Mg4Zr4Pd7Pt (Cm) / DFT-PBEsol / mean atomic volume: 18 Å^3/atom
BaS3 (Aea2) / r²SCAN+D4 / mean atomic volume: 28 Å^3/atom; vs observed: BaS3 (P21212): volume 24.16 Å³/atom (diffraction)
K2AgAuZrTe4 (C222) / DFT (r2SCAN) / mean atomic volume: 34 Å^3/atom
MgAgPdAl2 (P-1) / DFT-PBEsol / mean atomic volume: 16 Å^3/atom